Fe₂YGeP (No. 107) was studied in PBEsol+DMFT, where its calculated energy band gap equals 0.00 eV.
Zn₂CuBa (No. 63) (+1.5% uniaxial strain along [100]) was studied in DFT (LDA), where its calculated energy band gap equals 0.00 eV.
In2ZrCl6 (P-31m) was studied in hybrid DFT (HSE06), where its calculated energy band gap equals 3.01 eV.
AsSb₂Te₄ (No. 166) was studied in r2SCAN+rVV10, where its calculated energy band gap equals 0.00 eV.
Within DD-RSH-CAM, BaSiSe₃ (No. 12) is found to have a calculated energy band gap of 3.65 eV.
ordered Ba₁.₅Sr₀.₅GeO₃ (No. 164) was studied in hybrid DFT (HSE06), where its calculated energy band gap equals 3.12 eV.
Ru₅Mn (No. 38) was studied in DFT (PBEsol), where its calculated energy band gap equals 0.00 eV.
Within hybrid DFT (HSE06), Zn4S3Te (R3m) is found to have a calculated energy band gap of 1.16 eV.
Within PBEsol+SOC, Ga₅FeY (No. 123) is found to have a calculated energy band gap of 0.00 eV.
BN (No. 187) (+3% uniaxial strain along [1-100], other dimensions held) was studied in DD-r2SCANH, where its calculated energy band gap equals 6.48 eV. In the lab, unstrained BN (P-6m2) shows an optical gap of 6.04 eV (deep-UV cryogenic micro-photoluminescence of the exciton).
Within DFT (LDA), ZnAg₂GeSe₄ (No. 31) (remark: doubtful: the gap is so narrow that the bands may be crossed or inverted) is found to have a calculated energy band gap of 0.05 eV.
Within GLLB-SC, C₆H₄BrNO₂ (No. 1) (at 2 GPa) is found to have a calculated energy band gap of 4.33 eV.
B₂S₂O₉ (No. 5) (+1% biaxial strain in the (001) plane) was studied in HSE06+D3, where its calculated energy band gap equals 9.23 eV.
Sn₂AgPd₂Au (No. 156) (on the lattice of AuPd2NiSn2) was studied in DFT (PBEsol), where its calculated energy band gap equals 0.00 eV.
Within DFT (LDA), Al₃Ru₄Nb (No. 65) is found to have a calculated energy band gap of 0.00 eV.
Within AM05, AgNi₄Se₈ (No. 216) is found to have a calculated energy band gap of 0.00 eV.
Nb (Im-3m) (+1.6% biaxial strain in the (110) plane) was studied in hybrid DFT (HSE06), where its calculated energy band gap equals 0.00 eV. As measured, unstrained Nb (Im-3m) has a band gap of 0 eV (a metal, no gap).
La4Sc3InO12 (P-1) was studied in mBEEF, where its calculated energy band gap equals 4.58 eV.
C10H10Cl4N2Pt (C2/m) was studied in rVV10, where its calculated energy band gap equals 0.73 eV.
Within DFT (r2SCAN), MoHf₂SiC₄ (No. 156) (P3m1 order with 30% unlike pairs) is found to have a calculated energy band gap of 0.00 eV.
Fe₄Ti₃Mg (No. 166) was studied in hybrid DFT (HSE06) (remark: doubtful), where its calculated energy band gap equals 0.00 eV.
Ga₄Ni₂CoCa (No. 166) (+0.75% biaxial strain in the (10-10) plane) was studied in DFT (PBEsol), where its calculated energy band gap equals 0.00 eV.
Within hybrid DFT (HSE06), SiO₂ (No. 14) is found to have a calculated energy band gap of 7.47 eV. Measurements on SiO2 (phase not stated) find a band gap of 8.6 eV (bulk).
Within DFT (r2SCAN), Be2STe (Pmc21) is found to have a calculated energy band gap of 2.59 eV.
AlCu₂Nb (No. 194) was studied in hybrid DFT (HSE06), where its calculated energy band gap equals 0.00 eV.
PdPtFe₆ (No. 225) (+1% uniaxial strain along [001]) was studied in MS2, where its calculated energy band gap equals 0.00 eV.
Within DFT (LDA), PbU (No. 141) is found to have a calculated energy band gap of 0.00 eV.
Sr4In3AuN4 (I4mm) (+1.5% biaxial strain in the (001) plane, other dimensions held) was studied in hybrid DFT (HSE06), where its calculated energy band gap equals 0.00 eV.
Within DFT (PBEsol), Lu2AsSb (R-3m) (on the lattice of Y2AsSb) is found to have a calculated energy band gap of 0.00 eV.
AlMgCsP₂ (No. 12) was studied in HSEsol, where its calculated energy band gap equals 2.23 eV.
MoTaN (No. 129) (at 6 GPa) was studied in rev-vdW-DF2, where its calculated energy band gap equals 0.00 eV.
Within r2SCANh, AuAgCs₈Br₆ (No. 71) is found to have a calculated energy band gap of 2.96 eV.